Calculated properties

PBEsol run on CoAgAl2 in P-3m1, trigonal, tin-for-aluminum substitution (Sn_Al), 1 out of 18 finished: lattice parameter along the a axis = 2.843 angstrom, lattice parameter c = 8.143 angstrom, doped-site bond distance d_avg, averaged over the 3 nearest neighbours = 2.529 angstrom, ΔV/V (per-atom volumes) = 1.610 %
PBEsol run on WRu3Ge4 in R3, rhombohedral, neutral tungsten vacancy defect (Vac_W), 32-atom supercell, referenced to the pure elements finished: E_f = -0.32 eV
r2SCAN run on tetragonal copper cadmium germanium selenide finished: calculated largest energy gap near the Fermi level = 0.242 eV, calculated gap between the highest occupied and lowest unoccupied levels = 0.156 eV [lab value: band gap = 1.2 eV (tetragonal stannite, single crystal, 300 K, optical absorption)]
PBEsol+DMFT run on Ag2CrGaF8 in Cmmm, (010) surface, 11.4 Å film finished: maximum PM-phase persistent d-shell moment = 2.943 Bohr magnetons, max. instantaneous d moment = 3.023 Bohr magnetons
HSE06 run on Cu2ZnSiSSe3 in Cm, (010) surface, 7.7 Å film finished: ionization potential (IP) = 6.11 eV
PBEsol run on KLiCdO2 in C2/m (remark: doubtful) finished: directionally averaged hole effective mass (harmonic mean) = 2.346 m₀
r2SCAN run on ordered Cd0.2Hg0.8Se in I-4, tetragonal finished: formation enthalpy = -0.34 eV per atom
PBEsol run on TaRu3Co2Al4 in Amm2, orthorhombic, neutral ruthenium vacancy defect (Vac_Ru) (next to 4 Al, 2 Co, 4 Ru and 4 Ta), supercell of 40 atoms finished: electronic DOS in a window of about ±0.4 eV centered on the Fermi energy = 0.460 states/eV per atom, total spin magnetic moment of the cell = 0.000 Bohr magnetons, largest on-site spin moment = 0.000 Bohr magnetons
r2SCAN run on (010)-oriented ordered Mg0.2Cd0.4Hg0.4Te surface in Imm2, orthorhombic, 4.6 Å thick finished: calculated band-gap energy = 1.85 eV
HSE06 run on (100)-oriented Rb3AuSn4 surface in Pmmn, orthorhombic, 10.6 Å thick finished: calculated direct band gap = 0.403 eV
PBEsol run on Zr4NbC2N3 in R3m finished: electronic DOS in a window of about ±0.4 eV centered on the Fermi energy = 0.275 states/eV per atom
r2SCAN run on (100)-oriented AgCuNiSn surface in Ama2, orthorhombic, 8.7 Å thick finished: work function Φ = 4.63 eV
rev-vdW-DF2 run on ZrTaSi in P4/nmm, neutral Ta vacancy, 24-atom cell, from the pure elements (remark: doubtful: it includes the strain energy of another functional's geometry) finished: E_f = 2.21 eV
PBEsol+DMFT run on CsCl-type iron monoaluminide, platinum-for-aluminum substitution (Pt_Al), 1 out of 16 finished: maximum PM-phase persistent d-shell moment = 0.650 Bohr magnetons, max. instantaneous d moment = 1.762 Bohr magnetons
HSE06 run on Hf3S2SeTe3, sheet finished: calculated largest energy gap near the Fermi level = 0.553 eV, calculated gap between the highest occupied and lowest unoccupied levels = 0.553 eV
r2SCAN+D3(BJ) run on Ti3Nb3GeSi2 in P-62m, (10-10) surface, 5.9 Å film finished: work function Φ = 3.98 eV
PBEsol+D3(BJ) run on (010)-oriented ordered GaP0.2As0.4Sb0.4 surface in Cm, monoclinic, 8.2 Å thick finished: calculated band-gap energy = 0.95 eV
MACE-MPA-0 (machine-learned potential) run on AgInSn in R3m, rhombohedral finished: formation enthalpy = 0.04 eV per atom
vdW-DF-cx run on Ta3W3Mo in Cm, monoclinic, neutral tantalum vacancy defect (Vac_Ta) (site 1 of 3), 28-atom supercell, referenced to the pure elements (remark: doubtful: it includes the strain energy of another functional's geometry) finished: E_f = 3.95 eV
HSEsol run on Sn5Ge7 in P-4m2, tetragonal finished: electronic DOS in a window of about ±0.4 eV centered on the Fermi energy = 0.057 states/eV per atom
r2SCAN+D3(BJ) run on NaSc2NbN4 in Fmm2, orthorhombic (remark: doubtful) finished: average electron effective mass = 1.79 m₀
rVV10 run on (100)-oriented YbGa2Al2 surface in I4/mmm, tetragonal, 8.3 Å thick finished: electronic DOS in a window of about ±0.2 eV centered on the Fermi energy = 0.396 states/eV per atom
r2SCAN run on MgIrCuAl in F-43m, cubic, palladium-for-iridium substitution (Pd_Ir), 1 out of 8 finished: lattice parameter along the a axis = 6.066 angstrom, doped-site bond distance d_avg, averaged over the 8 nearest neighbours = 2.647 angstrom, ΔV/V (per-atom volumes) = 0.448 %
PBEsol run on VH4O2Cl2 in C2/m (remark: not the ground state) finished: magnetization M = 0.33 μ_B/atom